Computed values

We ran derived from a Pourbaix diagram (r2SCAN, with tabulated energies of ions and oxides) on quadruple perovskite LaCu3Mn4O12 and found that its max. ΔG_pbx per Mn atom (pH 14, 0.6 to 1.5 V) is 0.72 eV.